Calculated properties

BaPbAl₄O₁₄B₄ (space group P1̄, #2) by DFT-r2SCAN => mean atomic volume 12.7 Å^3/atom
ZrGa₅ZnN₇ (space group P2₁, #4) by DFT-r2SCAN => mean atomic volume 12.0 Å^3/atom
B₂O₃ (space group P1, #1) by DFT-r2SCAN => mean atomic volume 13.5 Å^3/atom [measured: B2O3 (P3121): volume 9.05 Å³/atom (diffraction)]
Mg₂PbO₄ (space group Pnma, #62) by DFT-r2SCAN => mean atomic volume 11.9 Å^3/atom
AlCu₂Mg₃ (space group Fd3̄m, #227) by DFT-r2SCAN => mean atomic volume 16.5 Å^3/atom
CrRe2N2 (space group P63/mmc), no spin by DFT-r2SCAN => mean atomic volume 10.1 Å^3/atom
Ca2Th2C5 (space group Pbam) by DFT-r2SCAN => mean atomic volume 17.4 Å^3/atom
InLi₃SiSe₅ (space group Pna2₁, #33) by r2SCAN+rVV10 => mean atomic volume 23.9 Å^3/atom
WBa₂O₂N₂ (space group P2₁/c, #14) by DFT-r2SCAN => mean atomic volume 19.0 Å^3/atom
ZrSc₂N₂ (space group R3̄m, #166) by r2SCAN+rVV10 => mean atomic volume 14.3 Å^3/atom
W₃LaSrNaO₁₂ (space group I4̄, #82) by DFT-HSE06 => mean atomic volume 14.4 Å^3/atom
ordered Ba₀.₅Sr₀.₅I₂ (space group P2/m, #10) by r2SCAN+rVV10 => mean atomic volume 48.2 Å^3/atom